crystal	symmetry	case	experimental value	method	remark	result
BiSbTe3	R3m	2D slab, 1 layer thick	-	PET-OMat-S+D3(BJ) (machine-learned potential)	-	cleavage energy 0.4 J/m²
gallium(II) sulfide	R-3m	-	GaS (3-layer polytype, R-3m): band gap = 2.55 eV (film, room-temperature photoluminescence)	HSE06@PBE	-	calculated smallest direct gap 2.349 eV
tungsten mononitride	-	(10-10) thin film, ~8 Å thick	-	PW91	-	density of states within about 0.2 eV of the Fermi level 0.514 states/eV per atom
Bi3SbTe6	-	sheet	-	HSE06	doubtful	ionization potential 5.6 eV